Relaxed structures from a DFT study of Br on O's site in HfO2 (P21/c)

They can include metastable forms and reference structures, such as a clean host or a free molecule. Learned potentials proposed many of the starting structures, and made any amorphous part.

A periodic cell (BrHf24O47, charge +3), relaxed in r2SCAN with forces of up to 0.39 eV/Å left:
72
Lattice="5.9776 -5.1817 -5.2301 5.9776 5.1817 -5.2301 3.3847 0 10.4407" pbc="T T T"
O 8.495 0.89 -7.035
Hf 10.167 -0.228 -6.735
Hf 7.26 -2.79 -6.322
Hf 7.295 2.373 -6.336
O 8.983 -1.738 -6.046
O 10.788 1.289 -5.313
O 6.227 3.921 -5.166
O 6.212 -1.26 -5.121
O 11.244 -1.31 -5.11
O 7.988 -3.468 -4.369
O 7.985 1.793 -4.389
Hf 9.69 -2.387 -4.156
Hf 9.704 2.794 -4.145
Hf 6.846 0.229 -3.731
Hf 11.838 0.117 -3.618
O 8.577 -0.823 -3.461
O 5.528 -3.824 -2.681
O 10.352 1.314 -2.706
O 5.26 1.361 -2.739
O 5.726 -1.256 -2.529
O 10.849 -1.341 -2.498
O 5.824 3.881 -2.508
O 12.726 0.857 -1.879
O 7.554 0.844 -1.799
O 2.433 0.876 -1.816
Hf 4.13 -0.164 -1.554
Hf 14.446 -0.231 -1.595
Hf 9.27 -0.21 -1.535
Hf 6.261 -2.574 -1.077
Hf 6.344 2.33 -1.14
O 8.148 3.487 -0.955
O 8.154 -1.859 -0.933
O 3.024 -1.697 -0.777
Br 7.535 -4.993 -0.489
O 4.843 1.252 -0.136
O 9.975 1.262 -0.12
O 5.328 -1.22 0.084
O 10.456 -1.239 0.088
O 7.146 -3.409 0.742
O 7.217 1.733 0.716
O 12.332 1.69 0.783
Hf 8.981 -2.346 1.053
Hf 8.938 2.765 1.099
Hf 0.839 0.141 1.391
Hf 6.095 0.26 1.442
Hf 11.138 0.21 1.517
O 7.764 -0.873 1.718
O 12.865 -0.85 1.815
O 2.643 -0.735 1.899
O 7.638 4.172 1.869
O 9.511 -3.847 2.421
O 4.48 1.32 2.454
O 9.555 1.328 2.478
O 5.064 -1.42 2.646
O 10.044 -1.336 2.702
O 10.037 3.843 2.674
O 6.743 0.854 3.371
Hf 3.779 -0.248 3.595
Hf 8.469 -0.221 3.68
Hf 5.621 -2.876 4.146
Hf 5.636 2.413 4.124
O 7.305 -1.733 4.401
O 7.295 3.497 4.444
O 9.089 -3.943 5.071
O 4.119 1.268 5.053
O 9.111 1.254 5.074
O 4.512 -1.279 5.289
O 6.335 1.739 6.024
Hf 8.041 -2.364 6.283
Hf 8.021 2.812 6.296
Hf 5.15 0.224 6.72
O 6.829 -0.879 7.008

A periodic cell (BrHf24O47, charge +2, atomic moments summing to 0.9 μB), relaxed in r2SCAN with forces of up to 0.24 eV/Å left:
72
Lattice="5.9776 -5.1817 -5.2301 5.9776 5.1817 -5.2301 3.3847 0 10.4407" pbc="T T T"
O 8.483 0.875 -7.036
Hf 10.169 -0.222 -6.75
Hf 7.26 -2.783 -6.31
Hf 7.299 2.373 -6.34
O 8.987 -1.726 -6.038
O 10.759 1.311 -5.33
O 6.227 3.924 -5.161
O 6.211 -1.261 -5.109
O 11.268 -1.278 -5.125
O 8 -3.466 -4.364
O 7.981 1.781 -4.383
Hf 9.726 -2.386 -4.154
Hf 9.698 2.795 -4.127
Hf 6.852 0.217 -3.715
Hf 11.914 0.166 -3.694
O 8.58 -0.846 -3.45
O 5.44 -3.799 -2.723
O 10.367 1.296 -2.719
O 5.282 1.365 -2.734
O 10.885 -1.355 -2.523
O 5.723 -1.25 -2.517
O 5.811 3.857 -2.531
O 7.548 0.78 -1.772
O 12.707 0.789 -1.836
O 2.443 0.889 -1.806
Hf 14.45 -0.232 -1.599
Hf 9.304 -0.232 -1.544
Hf 4.142 -0.141 -1.54
Hf 11.602 2.283 -1.098
Hf 6.444 2.353 -1.127
Hf 6.237 -2.534 -1.04
O 8.348 3.254 -0.959
Br 7.395 -4.814 -0.881
O 8.138 -1.843 -0.889
O 3.027 -1.701 -0.79
O 10.005 1.214 -0.112
O 4.867 1.287 -0.133
O 10.453 -1.276 0.084
O 5.294 -1.178 0.105
O 12.325 1.689 0.79
O 7.18 1.777 0.787
O 7.034 -3.252 0.956
Hf 8.925 -2.359 1.077
Hf 8.938 2.777 1.054
Hf 0.84 0.156 1.408
Hf 11.122 0.199 1.512
Hf 6.062 0.269 1.479
O 7.78 -0.806 1.723
O 7.727 4.309 1.731
O 12.859 -0.86 1.796
O 2.637 -0.768 1.874
O 9.515 -3.838 2.453
O 4.445 1.298 2.49
O 9.554 1.331 2.478
O 5.06 -1.431 2.656
O 10.036 -1.337 2.708
O 10.042 3.842 2.677
O 6.72 0.831 3.41
Hf 3.73 -0.326 3.664
Hf 8.463 -0.213 3.682
Hf 5.599 2.395 4.132
O 7.326 -1.768 4.374
O 7.314 3.441 4.381
O 9.099 -3.951 5.069
O 4.07 1.221 5.091
O 9.112 1.25 5.079
O 4.588 -1.295 5.313
O 6.322 1.742 6.029
Hf 8.023 -2.365 6.292
Hf 8.027 2.799 6.284
Hf 5.141 0.226 6.734
O 6.841 -0.857 7.009

A periodic cell (BrHf48O95, charge +3), relaxed in r2SCAN:
144
Lattice="-4.249 10.3634 -5.2171 -4.249 -10.3634 -5.2171 -6.8419 0 10.4537" pbc="T T T"
Hf -7.643 0.14 -9.028
O -8.923 1.363 -7.879
O -8.659 -1.318 -7.698
O -6.873 -4.299 -7.025
Hf -10.287 -0.232 -6.705
Hf -8.129 -2.88 -6.32
Hf -8.208 2.612 -6.26
O -6.338 -1.701 -6.137
O -6.313 3.332 -6.122
Br -6.945 0.166 -5.664
O -4.504 -9.124 -5.332
O -4.503 -3.92 -5.322
O -9.635 1.269 -5.294
O -4.498 6.438 -5.339
O -9.206 -1.325 -5.058
O -7.288 -3.469 -4.464
O -7.315 1.77 -4.449
O -7.308 6.915 -4.4
Hf -5.588 -7.537 -4.139
Hf -10.757 -2.396 -4.106
Hf -5.569 -2.417 -4.088
Hf -5.493 2.847 -4.137
Hf -5.604 7.977 -4.142
Hf -8.49 -4.958 -3.707
Hf -3.356 -4.962 -3.691
Hf -3.323 0.235 -3.696
Hf -8.478 5.423 -3.668
Hf -3.344 5.412 -3.699
Hf -8.6 0.122 -3.562
O -6.758 4.281 -3.458
O -6.777 -6.04 -3.416
O -11.89 -0.875 -3.372
O -6.834 -1 -3.302
O -4.94 1.338 -2.771
O -10.051 -3.833 -2.712
O -4.94 -3.822 -2.713
O -10.081 1.329 -2.687
O -4.947 6.515 -2.726
O -4.505 -6.439 -2.495
O -4.444 -1.323 -2.506
O -9.553 3.839 -2.498
O -4.431 3.85 -2.51
O -9.598 -1.323 -2.445
O -7.75 -4.263 -1.822
O -2.641 -4.345 -1.781
O -12.878 0.867 -1.757
O -7.727 0.89 -1.826
O -2.622 0.871 -1.816
O -7.727 6.045 -1.812
Hf -6.089 -5.337 -1.524
Hf -11.177 -0.202 -1.469
Hf -6.009 -0.229 -1.511
Hf -6.028 4.939 -1.532
Hf -3.795 -2.798 -1.079
Hf -8.906 2.393 -1.081
Hf -3.784 2.374 -1.082
Hf -8.925 7.547 -1.08
Hf -8.915 -2.787 -1.041
O -7.183 -6.892 -0.791
O -2.075 -1.727 -0.81
O -7.184 3.464 -0.805
O -2.067 3.461 -0.793
O -7.215 8.644 -0.801
O -12.343 -1.695 -0.737
O -7.214 -1.685 -0.746
O -10.494 -3.896 -0.086
O -5.368 -3.917 -0.106
O -10.458 1.268 -0.102
O -5.336 1.258 -0.119
O -10.487 6.426 -0.101
O -5.392 6.403 -0.117
O -9.965 -6.418 0.125
O -4.901 -6.409 0.124
O -4.865 -1.258 0.116
O -10.009 -1.241 0.131
O -9.984 3.918 0.12
O -4.863 3.92 0.104
O -8.18 -8.645 0.825
O -8.161 -3.465 0.824
O -13.293 -3.423 0.842
O -8.12 1.731 0.79
O -3.017 1.711 0.807
O -8.189 6.884 0.802
O -13.29 1.704 0.904
Hf -6.497 -7.568 1.115
Hf -11.565 -2.386 1.096
Hf -6.434 -2.374 1.1
Hf -11.563 2.804 1.089
Hf -6.413 2.821 1.091
Hf -9.339 -4.966 1.541
Hf -9.239 0.23 1.465
Hf -4.216 0.219 1.528
Hf -9.338 5.377 1.534
O -7.629 -6.056 1.828
O -7.573 -0.852 1.812
O -2.465 -0.843 1.815
O -12.733 4.323 1.802
O -7.613 4.305 1.818
O -12.691 -0.758 1.939
O -10.912 -3.854 2.524
O -5.798 -3.853 2.512
O -10.855 1.307 2.482
O -5.772 1.341 2.502
O -10.913 6.49 2.511
O -10.268 -1.415 2.693
O -5.288 -1.334 2.734
O -10.426 3.827 2.727
O -5.293 3.862 2.726
O -10.428 9.011 2.736
O -10.423 -6.519 2.754
O -8.588 -4.358 3.443
O -8.604 0.842 3.424
O -3.445 0.899 3.411
O -8.588 6.054 3.428
Hf -11.553 -0.246 3.632
Hf -11.993 -5.392 3.709
Hf -6.864 -5.419 3.713
Hf -6.857 -0.222 3.716
Hf -11.995 4.962 3.685
Hf -6.856 4.985 3.697
Hf -9.687 2.416 4.141
Hf -4.66 2.382 4.136
Hf -9.778 7.532 4.133
Hf -9.784 -7.978 4.161
Hf -9.705 -2.881 4.171
O -8.052 -6.93 4.438
O -8.031 -1.739 4.426
O -8.011 3.481 4.434
O -11.211 1.274 5.084
O -6.222 1.262 5.111
O -10.839 -1.276 5.331
O -5.734 -1.258 5.348
O -10.859 3.944 5.329
O -10.862 9.098 5.327
O -10.855 -6.44 5.366
O -9.019 -3.467 6.058
O -8.989 1.749 6.052
Hf -7.287 -2.384 6.319
Hf -7.279 2.82 6.331
Hf -5.104 0.212 6.76
O -8.477 -0.872 7.025
O -8.479 4.33 7.036
O -6.661 1.334 7.732
Hf -7.753 -0.221 8.9

A periodic cell (BrHf48O95, charge +2, atomic moments summing to 0.8 μB), relaxed in r2SCAN with forces of up to 0.12 eV/Å left:
144
Lattice="-4.249 10.3634 -5.2171 -4.249 -10.3634 -5.2171 -6.8419 0 10.4537" pbc="T T T"
Hf -7.647 0.151 -9.012
O -9.029 1.392 -7.927
O -8.664 -1.335 -7.722
O -6.892 -4.385 -7.006
Hf -10.277 -0.214 -6.725
Hf -8.008 -2.847 -6.317
Hf -8.241 2.672 -6.242
O -6.13 -1.926 -6.133
Br -7.082 0.411 -6.087
O -6.348 3.384 -6.067
O -4.496 -9.133 -5.341
O -4.459 -3.967 -5.316
O -4.414 1.227 -5.339
O -9.667 1.309 -5.308
O -4.495 6.432 -5.34
O -9.172 -1.279 -5.086
O -7.301 -3.437 -4.413
O -7.313 6.935 -4.398
O -7.416 1.923 -4.243
Hf -5.597 -7.539 -4.14
Hf -10.719 -2.377 -4.128
Hf -5.567 -2.395 -4.146
Hf -5.526 2.841 -4.116
Hf -5.59 7.974 -4.138
Hf -8.5 -4.951 -3.713
Hf -3.354 -4.963 -3.693
Hf -3.325 0.226 -3.686
Hf -8.475 5.447 -3.661
Hf -3.346 5.391 -3.701
Hf -8.538 0.172 -3.642
O -6.736 4.342 -3.45
O -6.78 -6.026 -3.429
O -11.875 -0.869 -3.387
O -6.757 -0.859 -3.448
O -10.062 -3.83 -2.72
O -4.936 -3.819 -2.724
O -10.07 1.333 -2.695
O -4.931 1.348 -2.746
O -4.917 6.522 -2.727
O -4.51 -6.42 -2.5
O -9.562 -1.315 -2.484
O -4.439 -1.32 -2.514
O -9.549 3.845 -2.49
O -4.439 3.844 -2.511
O -7.775 -4.277 -1.816
O -2.635 -4.337 -1.783
O -12.863 0.859 -1.76
O -7.745 0.85 -1.795
O -2.618 0.862 -1.807
O -7.723 6.058 -1.798
Hf -6.098 -5.311 -1.534
Hf -11.147 -0.206 -1.495
Hf -6.008 -0.216 -1.535
Hf -6.007 4.97 -1.525
Hf -8.926 -2.777 -1.063
Hf -3.795 -2.79 -1.094
Hf -8.899 2.384 -1.084
Hf -3.786 2.372 -1.086
Hf -8.917 7.56 -1.075
O -7.185 -6.887 -0.801
O -12.32 -1.716 -0.761
O -7.191 -1.712 -0.81
O -2.062 -1.734 -0.817
O -2.056 3.435 -0.814
O -7.176 3.461 -0.822
O -7.204 8.658 -0.806
O -10.49 -3.906 -0.097
O -5.368 -3.892 -0.115
O -10.463 1.265 -0.097
O -5.349 1.256 -0.125
O -10.47 6.425 -0.102
O -5.353 6.431 -0.126
O -9.973 -6.423 0.118
O -4.934 -6.357 0.14
O -10 -1.241 0.115
O -4.867 -1.247 0.104
O -9.982 3.914 0.127
O -4.866 3.926 0.101
O -8.188 -8.634 0.825
O -8.164 -3.454 0.814
O -13.292 -3.435 0.846
O -8.139 1.738 0.804
O -3.038 1.721 0.806
O -8.172 6.896 0.807
O -13.292 1.701 0.908
Hf -6.497 -7.566 1.12
Hf -11.568 -2.387 1.095
Hf -6.438 -2.369 1.081
Hf -11.558 2.788 1.106
Hf -6.422 2.817 1.082
Hf -9.338 -4.966 1.53
Hf -9.271 0.227 1.483
Hf -4.22 0.217 1.521
Hf -9.331 5.382 1.53
O -7.629 -6.052 1.827
O -7.578 -0.843 1.787
O -2.466 -0.841 1.803
O -12.735 4.306 1.819
O -7.608 4.312 1.805
O -12.696 -0.801 1.901
O -10.909 -3.873 2.515
O -5.797 -3.842 2.508
O -10.885 1.276 2.512
O -5.778 1.342 2.493
O -10.907 6.488 2.509
O -10.413 -6.534 2.745
O -10.274 -1.429 2.687
O -5.29 -1.331 2.724
O -10.425 3.813 2.731
O -5.298 3.859 2.719
O -10.415 9.006 2.735
O -8.579 -4.365 3.435
O -8.604 0.835 3.428
O -3.459 0.891 3.41
O -8.594 6.039 3.432
Hf -11.979 -5.412 3.706
Hf -6.858 -5.424 3.716
Hf -11.614 -0.339 3.696
Hf -6.86 -0.223 3.704
Hf -11.995 4.959 3.692
Hf -6.863 4.974 3.695
Hf -9.72 2.384 4.148
Hf -4.657 2.383 4.128
Hf -9.768 7.531 4.134
Hf -9.776 -7.987 4.16
Hf -9.699 -2.892 4.164
O -8.047 -6.935 4.445
O -8.011 -1.757 4.41
O -8.025 3.457 4.415
O -6.221 1.256 5.101
O -10.751 -1.293 5.346
O -5.726 -1.256 5.344
O -10.867 3.925 5.33
O -10.849 9.099 5.329
O -10.848 -6.463 5.367
O -9.001 1.741 6.05
O -8.995 -3.48 6.055
Hf -7.283 -2.386 6.316
Hf -7.283 2.808 6.317
Hf -5.096 0.209 6.758
O -8.462 -0.868 7.02
O -8.467 4.32 7.019
O -6.654 1.326 7.724
Hf -7.742 -0.226 8.9

A periodic cell (BrHf24O47, charge +3), relaxed in r2SCAN with forces of up to 0.20 eV/Å left:
72
Lattice="5.9776 -5.1817 -5.2301 5.9776 5.1817 -5.2301 3.3847 0 10.4407" pbc="T T T"
O 8.469 0.838 -7.03
Hf 10.141 -0.264 -6.76
Hf 7.251 -2.792 -6.321
Hf 7.296 2.339 -6.337
O 9.015 -1.795 -6.014
O 10.676 1.255 -5.272
O 11.374 -1.233 -5.166
O 6.169 3.858 -5.164
O 6.258 -1.321 -5.061
O 7.934 1.805 -4.369
O 8.118 -3.634 -4.323
Hf 9.905 -2.339 -4.204
Hf 9.626 2.818 -4.06
Hf 6.871 0.198 -3.702
Hf 11.987 0.206 -3.716
O 8.688 -0.728 -3.533
O 5.291 1.325 -2.725
O 10.42 1.34 -2.704
O 5.396 -3.924 -2.631
O 5.703 -1.31 -2.455
O 10.917 -1.347 -2.527
O 5.801 3.831 -2.526
Br 8.145 -3.035 -2.337
O 12.768 0.902 -1.89
O 7.63 0.842 -1.8
O 2.442 0.871 -1.774
Hf 14.422 -0.253 -1.576
Hf 9.393 -0.132 -1.578
Hf 4.149 -0.148 -1.518
Hf 6.482 2.367 -1.12
Hf 6.041 -2.69 -0.923
O 8.062 -1.755 -0.811
O 3.021 -1.716 -0.754
O 8.167 3.546 -0.796
O 4.912 1.294 -0.143
O 10.02 1.258 -0.128
O 10.394 -1.289 0.081
O 5.253 -1.222 0.188
O 7.179 -3.585 0.586
O 7.229 1.71 0.761
O 12.343 1.657 0.801
Hf 8.913 -2.442 1.093
Hf 8.916 2.795 1.089
Hf 0.736 0.021 1.413
Hf 6.091 0.234 1.512
Hf 11.114 0.178 1.501
O 7.72 -0.973 1.788
O 12.835 -0.917 1.81
O 7.705 4.274 1.805
O 2.524 -0.812 1.963
O 4.591 1.289 2.449
O 9.522 -3.87 2.48
O 9.559 1.292 2.469
O 10.05 -1.377 2.72
O 10.027 3.822 2.713
O 4.945 -1.374 2.751
O 6.81 0.849 3.405
Hf 3.551 -0.316 3.74
Hf 8.487 -0.24 3.696
Hf 5.605 2.353 4.111
Hf 5.637 -2.839 4.159
O 7.26 3.458 4.419
O 7.329 -1.734 4.463
O 9.135 -3.969 5.117
O 3.99 1.227 5.075
O 9.113 1.203 5.091
O 4.543 -1.289 5.348
O 6.283 1.688 6.016
Hf 8.021 -2.376 6.335
Hf 7.986 2.727 6.293
Hf 5.13 0.186 6.761
O 6.824 -0.889 7.055

A periodic cell (BrHf24O47, charge +2, atomic moments summing to 0.9 μB), relaxed in r2SCAN with forces of up to 0.25 eV/Å left:
72
Lattice="5.9776 -5.1817 -5.2301 5.9776 5.1817 -5.2301 3.3847 0 10.4407" pbc="T T T"
O 8.476 0.864 -7.057
Hf 10.155 -0.243 -6.765
Hf 7.254 -2.81 -6.333
Hf 7.291 2.342 -6.347
O 8.986 -1.735 -6.025
O 10.704 1.263 -5.298
O 6.185 3.881 -5.157
O 6.227 -1.314 -5.069
O 11.321 -1.247 -5.144
O 8.131 -3.67 -4.576
O 7.968 1.744 -4.425
Hf 9.795 -2.38 -4.197
Hf 9.629 2.801 -4.071
Hf 6.847 0.205 -3.701
Hf 11.954 0.192 -3.716
O 8.582 -0.853 -3.449
O 5.376 -3.887 -2.661
O 5.281 1.344 -2.737
O 10.395 1.314 -2.722
O 10.869 -1.36 -2.517
O 5.704 -1.291 -2.453
O 5.809 3.868 -2.524
Br 8.147 -3.343 -2.14
O 2.468 0.913 -1.867
O 7.643 0.934 -1.863
O 12.745 0.878 -1.884
Hf 9.329 -0.182 -1.552
Hf 14.419 -0.246 -1.582
Hf 4.133 -0.142 -1.524
Hf 6.456 2.387 -1.123
Hf 6.085 -2.639 -0.914
O 3.002 -1.699 -0.768
O 8.145 3.565 -0.776
O 7.934 -1.483 -0.627
O 4.908 1.295 -0.164
O 10.002 1.235 -0.128
O 10.397 -1.315 0.086
O 5.22 -1.207 0.199
O 7.159 -3.551 0.654
O 7.238 1.686 0.738
O 12.326 1.65 0.793
Hf 8.879 -2.396 1.098
Hf 8.907 2.794 1.091
Hf 0.774 0.099 1.394
Hf 6.089 0.236 1.506
Hf 11.102 0.176 1.502
O 12.826 -0.912 1.806
O 7.681 4.257 1.809
O 7.685 -0.983 1.884
O 2.53 -0.859 1.94
O 4.6 1.274 2.433
O 9.51 -3.864 2.473
O 9.549 1.301 2.473
O 4.954 -1.402 2.748
O 10.034 -1.352 2.714
O 10.019 3.833 2.706
O 6.812 0.869 3.402
Hf 3.558 -0.359 3.74
Hf 8.472 -0.248 3.721
Hf 5.6 2.354 4.107
Hf 5.618 -2.867 4.152
O 7.261 3.468 4.417
O 7.297 -1.736 4.469
O 9.093 -3.96 5.1
O 4.029 1.197 5.094
O 9.108 1.223 5.091
O 4.536 -1.32 5.352
O 6.311 1.689 5.996
Hf 8.006 -2.381 6.336
Hf 7.994 2.758 6.288
Hf 5.128 0.203 6.736
O 6.819 -0.893 7.044

A periodic cell (BrHf24O47, charge +3), relaxed in HSE06 with forces of up to 0.18 eV/Å left:
72
Lattice="5.9776 -5.1817 -5.2301 5.9776 5.1817 -5.2301 3.3847 0 10.4407" pbc="T T T"
O 8.497 0.893 -7.038
Hf 10.171 -0.223 -6.734
Hf 7.261 -2.788 -6.323
Hf 7.295 2.376 -6.338
O 8.983 -1.734 -6.045
O 10.794 1.292 -5.31
O 6.226 3.922 -5.168
O 6.21 -1.258 -5.124
O 11.245 -1.306 -5.112
O 7.986 -3.467 -4.366
O 7.983 1.796 -4.391
Hf 9.69 -2.385 -4.157
Hf 9.704 2.795 -4.146
Hf 6.847 0.228 -3.732
Hf 11.836 0.12 -3.616
O 8.579 -0.82 -3.46
O 5.533 -3.826 -2.676
O 10.352 1.317 -2.702
O 5.263 1.36 -2.737
O 5.725 -1.26 -2.532
O 10.844 -1.342 -2.499
O 5.821 3.884 -2.511
O 12.731 0.862 -1.885
O 7.553 0.845 -1.802
O 2.433 0.876 -1.817
Hf 4.132 -0.163 -1.554
Hf 14.448 -0.229 -1.596
Hf 9.268 -0.209 -1.535
Hf 6.268 -2.579 -1.077
Hf 6.348 2.337 -1.143
O 8.16 -1.869 -0.936
O 8.134 3.522 -0.949
O 3.024 -1.696 -0.776
Br 7.538 -5.017 -0.448
O 4.846 1.256 -0.137
O 9.978 1.261 -0.119
O 5.328 -1.22 0.08
O 10.45 -1.241 0.087
O 7.156 -3.438 0.717
O 7.217 1.736 0.709
O 12.334 1.684 0.781
Hf 8.973 -2.352 1.053
Hf 8.936 2.766 1.093
Hf 0.845 0.139 1.395
Hf 6.095 0.26 1.438
Hf 11.135 0.208 1.518
O 7.762 -0.874 1.717
O 12.864 -0.85 1.82
O 2.644 -0.736 1.904
O 7.63 4.162 1.878
O 9.513 -3.849 2.422
O 4.484 1.321 2.452
O 9.554 1.33 2.478
O 5.066 -1.42 2.643
O 10.039 -1.336 2.699
O 10.033 3.844 2.667
O 6.741 0.854 3.367
Hf 3.775 -0.245 3.593
Hf 8.466 -0.219 3.678
Hf 5.622 -2.878 4.148
Hf 5.635 2.414 4.125
O 7.304 -1.731 4.405
O 7.291 3.504 4.45
O 9.094 -3.942 5.076
O 4.117 1.265 5.053
O 9.113 1.255 5.075
O 4.51 -1.281 5.286
O 6.336 1.738 6.022
Hf 8.042 -2.367 6.283
Hf 8.022 2.814 6.297
Hf 5.151 0.224 6.718
O 6.829 -0.883 7.011

A periodic cell (BrHf24O47, charge +2, net moment 1 μB), relaxed in HSE06 with forces of up to 0.16 eV/Å left:
72
Lattice="5.9776 -5.1817 -5.2301 5.9776 5.1817 -5.2301 3.3847 0 10.4407" pbc="T T T"
O 8.491 0.882 -7.038
Hf 10.18 -0.218 -6.747
Hf 7.26 -2.78 -6.31
Hf 7.298 2.377 -6.345
O 8.989 -1.725 -6.039
O 10.763 1.319 -5.326
O 6.22 3.924 -5.167
O 6.211 -1.258 -5.119
O 11.267 -1.282 -5.127
O 7.993 -3.465 -4.364
O 7.978 1.789 -4.385
Hf 9.724 -2.399 -4.157
Hf 9.696 2.797 -4.128
Hf 11.891 0.139 -3.684
Hf 6.854 0.22 -3.723
O 8.583 -0.846 -3.451
O 5.445 -3.794 -2.72
O 10.363 1.293 -2.715
O 5.292 1.372 -2.735
O 10.878 -1.362 -2.526
O 5.717 -1.243 -2.532
O 5.821 3.869 -2.527
O 7.54 0.771 -1.775
O 12.701 0.791 -1.843
O 2.439 0.889 -1.807
Hf 14.445 -0.231 -1.605
Hf 9.298 -0.23 -1.542
Hf 4.143 -0.123 -1.542
Hf 6.233 -2.515 -1.059
Hf 11.599 2.286 -1.098
Hf 6.468 2.369 -1.125
O 8.137 -1.832 -0.875
O 8.363 3.247 -0.938
Br 7.377 -4.754 -0.844
O 3.028 -1.692 -0.788
O 10.018 1.201 -0.104
O 4.872 1.289 -0.129
O 10.46 -1.283 0.082
O 5.288 -1.175 0.104
O 12.329 1.691 0.788
O 7.179 1.771 0.792
O 7.051 -3.284 0.941
Hf 8.935 2.773 1.048
Hf 8.958 -2.352 1.076
Hf 0.833 0.153 1.405
Hf 11.132 0.201 1.514
Hf 6.053 0.263 1.484
O 7.771 -0.832 1.724
O 7.718 4.305 1.734
O 12.871 -0.855 1.798
O 2.619 -0.772 1.889
O 9.519 -3.836 2.453
O 4.44 1.291 2.491
O 9.561 1.325 2.481
O 5.049 -1.434 2.651
O 10.042 -1.334 2.699
O 10.038 3.844 2.673
O 6.721 0.822 3.408
Hf 3.706 -0.347 3.674
Hf 8.464 -0.213 3.678
Hf 5.6 2.381 4.129
O 7.329 -1.771 4.371
O 7.312 3.439 4.379
O 9.1 -3.949 5.068
O 4.067 1.215 5.092
O 9.115 1.252 5.077
O 4.594 -1.301 5.316
O 6.318 1.744 6.029
Hf 8.023 -2.363 6.283
Hf 8.028 2.797 6.285
Hf 5.142 0.22 6.732
O 6.845 -0.853 7.009

A periodic cell (BrHf24O47, charge +3), relaxed in DD-RSH-CAM with forces of up to 0.19 eV/Å left:
72
Lattice="5.9776 -5.1817 -5.2301 5.9776 5.1817 -5.2301 3.3847 0 10.4407" pbc="T T T"
O 8.506 0.904 -7.051
Hf 10.169 -0.222 -6.733
Hf 7.264 -2.785 -6.324
Hf 7.3 2.379 -6.339
O 8.976 -1.723 -6.032
O 10.799 1.297 -5.312
O 6.216 3.919 -5.164
O 6.201 -1.261 -5.122
O 11.236 -1.306 -5.11
O 7.996 -3.48 -4.382
O 7.992 1.783 -4.406
Hf 9.689 -2.389 -4.159
Hf 9.703 2.792 -4.148
Hf 6.851 0.225 -3.731
Hf 11.835 0.114 -3.611
O 8.572 -0.835 -3.446
O 5.549 -3.822 -2.678
O 10.36 1.313 -2.704
O 5.273 1.359 -2.741
O 5.714 -1.258 -2.527
O 10.837 -1.341 -2.497
O 5.811 3.886 -2.51
O 12.736 0.869 -1.897
O 2.44 0.889 -1.833
O 7.56 0.855 -1.817
Hf 4.128 -0.158 -1.555
Hf 14.442 -0.228 -1.596
Hf 9.266 -0.205 -1.536
Hf 6.265 -2.571 -1.072
Hf 6.353 2.339 -1.146
O 8.148 -1.847 -0.917
O 8.124 3.535 -0.933
O 3.017 -1.683 -0.763
Br 7.543 -5.023 -0.429
O 4.858 1.259 -0.143
O 9.989 1.263 -0.12
O 5.32 -1.221 0.082
O 10.439 -1.244 0.092
O 7.159 -3.448 0.701
O 7.223 1.726 0.696
O 12.342 1.674 0.767
Hf 8.966 -2.352 1.054
Hf 8.933 2.761 1.094
Hf 0.847 0.136 1.392
Hf 6.1 0.259 1.437
Hf 11.14 0.206 1.519
O 7.756 -0.88 1.731
O 12.857 -0.861 1.833
O 2.639 -0.743 1.915
O 7.624 4.152 1.89
O 9.521 -3.851 2.416
O 4.491 1.315 2.449
O 9.565 1.329 2.474
O 5.056 -1.417 2.647
O 10.029 -1.335 2.702
O 10.023 3.846 2.669
O 6.748 0.865 3.354
Hf 3.773 -0.244 3.593
Hf 8.463 -0.216 3.678
Hf 5.627 -2.878 4.147
Hf 5.637 2.416 4.125
O 7.297 -1.721 4.417
O 7.283 3.513 4.463
O 4.126 1.266 5.048
O 9.105 -3.942 5.072
O 9.124 1.256 5.071
O 4.5 -1.282 5.284
O 6.343 1.727 6.007
Hf 8.038 -2.366 6.281
Hf 8.018 2.81 6.296
Hf 5.153 0.223 6.717
O 6.821 -0.892 7.023

A periodic cell (BrHf24O47, charge +2, net moment 1 μB), relaxed in DD-RSH-CAM with forces of up to 0.36 eV/Å left:
72
Lattice="5.9776 -5.1817 -5.2301 5.9776 5.1817 -5.2301 3.3847 0 10.4407" pbc="T T T"
O 8.501 0.896 -7.054
Hf 10.178 -0.216 -6.748
Hf 7.264 -2.779 -6.31
Hf 7.302 2.381 -6.345
O 8.982 -1.713 -6.023
O 10.771 1.327 -5.329
O 6.21 3.921 -5.161
O 6.203 -1.262 -5.115
O 11.26 -1.28 -5.125
O 8.004 -3.482 -4.382
O 7.989 1.772 -4.403
Hf 9.723 -2.404 -4.16
Hf 9.694 2.791 -4.13
Hf 11.888 0.127 -3.679
Hf 6.858 0.218 -3.725
O 8.574 -0.866 -3.433
O 5.45 -3.79 -2.729
O 10.369 1.284 -2.718
O 5.301 1.367 -2.742
O 10.871 -1.362 -2.525
O 5.708 -1.237 -2.527
O 5.803 3.865 -2.529
O 12.706 0.802 -1.855
O 7.55 0.787 -1.796
O 2.447 0.905 -1.826
Hf 14.44 -0.228 -1.604
Hf 9.295 -0.226 -1.542
Hf 4.137 -0.116 -1.544
Hf 6.231 -2.5 -1.059
Hf 6.473 2.369 -1.127
Br 7.376 -4.733 -0.869
O 8.361 3.245 -0.919
O 8.122 -1.801 -0.843
O 3.021 -1.678 -0.776
O 10.03 1.201 -0.106
O 4.881 1.291 -0.134
O 10.456 -1.286 0.086
O 5.28 -1.175 0.106
O 12.338 1.681 0.772
O 7.185 1.754 0.779
O 7.042 -3.27 0.966
Hf 8.93 2.768 1.048
Hf 8.97 -2.345 1.081
Hf 0.836 0.147 1.405
Hf 11.14 0.204 1.514
Hf 6.055 0.258 1.486
O 7.763 -0.85 1.746
O 7.708 4.295 1.745
O 12.862 -0.868 1.813
O 2.613 -0.788 1.897
O 9.529 -3.836 2.447
O 4.451 1.284 2.487
O 9.574 1.322 2.478
O 5.038 -1.438 2.653
O 10.037 -1.332 2.701
O 10.026 3.848 2.677
O 6.736 0.838 3.392
Hf 3.703 -0.356 3.674
Hf 8.463 -0.211 3.679
Hf 5.622 -2.893 4.131
Hf 5.606 2.378 4.128
O 7.321 -1.759 4.387
O 7.303 3.452 4.393
O 9.112 -3.949 5.064
O 4.079 1.216 5.085
O 9.126 1.253 5.072
O 4.583 -1.303 5.318
O 6.326 1.73 6.013
Hf 8.02 -2.364 6.284
Hf 8.024 2.794 6.285
Hf 5.144 0.217 6.728
O 6.835 -0.865 7.024
